Calculated properties

Zr5S2Se4Te4 in P3m1, on the lattice of Pt5S2Se4Te4 by HSE06+D3(BJ) => theoretical Eg 0.00 eV
TiTaCr in Imma by DFT-LDA => theoretical Eg 0.00 eV
MnPt3 in P4/mmm by PET-OMat-S (machine-learned potential) (remark: not the ground state) => mean atomic volume 14.2 A^3/atom [observed: MnPt3 (Pm-3m): volume = 14.83 Å³/atom (diffraction)]
SnPt2SSe5 in P3m1 by rev-vdW-DF2 => mean atomic volume 22.0 A^3/atom
HgPb2SnTe4 in P2/m by r²SCAN => mean atomic volume 32.5 A^3/atom
Al3Y3AgCuIn in P-6 by r²SCAN => theoretical Eg 0.00 eV
SrAuIn in Pnma by GGA-PBEsol => mean atomic volume 25.5 A^3/atom
SiCl3 in R-3 by HSE06+BSE => lowest bright exciton energy 4.517 eV, n_BSE(589 nm) 1.732